First-principles data

Crystal, Space group, System, Method, Remark, Result, measured
RhAl5Te3O18, "Cmm2, orthorhombic", (130)-oriented surface, DFT-r2SCAN, -, γ_surf 1.70 J/m2, -
ZrNb2C3, P-3m1, -, DFT-r2SCAN, -, "line resistivity at 8 nm linewidth and 300 K (square cross-section, r2SCAN) 56.9 micro-ohm cm", -
SnNa4GeBr2Cl6, "Cm, monoclinic", -, r2SCAN+rVV10, -, pressure coefficient of the mean refractive index 96.42 10⁻³ per GPa; stress-optical constant C_max 157.99 per TPa; largest longitudinal-mode acousto-optic figure of merit 1334.96 10⁻¹⁵ s³/kg; highest value of the Brillouin figure n⁷p²/(ρv) 11031 10⁻⁹ m² s/kg, -
Ag3Au2In, C2/m, -, DFT-r2SCAN, -, calculated density 12.78 g/cm3; energy above the convex hull of competing phases 21 meV atom⁻¹; crystal binding energy relative to isolated atoms 3.09 eV per atom; DOS(E_F) 0.28 per eV per atom, -
Ta3NaN5, "Cmcm, orthorhombic", -, DFT-r2SCAN, -, formation enthalpy -1.18 eV per atom, -
HfGd2O5, "Cmcm, orthorhombic", -, DFT-r2SCAN, -, G-modulus 45 GPa; Young's modulus E 122 GPa, -
CuPt-ordered InAs0.5P0.5, -, -, r2SCAN+rVV10, -, volume 26.8 Å³/atom, -
Ti2Tl2O7, "P212121, orthorhombic", -, DFT-r2SCAN, -, calculated density 7.81 g/cm3; energy above the convex hull of competing phases 57 meV atom⁻¹; crystal binding energy relative to isolated atoms 5.16 eV per atom, -
Mn2Bi2O7, "Fd-3m, cubic", (110)-oriented surface, r2SCAN+U, -, E_vac − E_VBM 5.75 eV, -
InSb2Se4I, "C2/m, monoclinic", -, DFT-r2SCAN, without LO-TO splitting, maximum zone-center phonon frequency (no LO-TO splitting) 200 cm-1, -
AuMg2, "P4/nmm, tetragonal", (110)-oriented surface, DFT-r2SCAN, -, γ_surf 0.79 J/m2, -
Mo3Cr3Ni4Mg2O24, "Amm2, orthorhombic", -, DFT-r2SCAN, -, G-modulus 49 GPa; Young's modulus E 121 GPa, -
Ta3DySe6, "P6322, hexagonal", -, "Meep, on r2SCAN with the gap of HSE06", -, extinction ratio of the wire grid at 365 nm 17.5 dB; transmittance of the wire-grid polariser at a wavelength of 365 nm 71 %, -
InZn3PSe3, "R3m, rhombohedral", temperature: 300, r2SCAN+rVV10, -, "lattice thermal conductivity along the c axis at room temperature (BTE, r2SCAN) 11.73 W/mK", -
InTlSe2, "I4/mcm, tetragonal", -, HSE06+D3, -, volume 26.6 Å³/atom, volume = 27.77 Å³/atom (diffraction)
SnTe2, "P-3m1, trigonal", -, optB86b-vdW, -, magnetic moment 0.00 μ_B/atom, -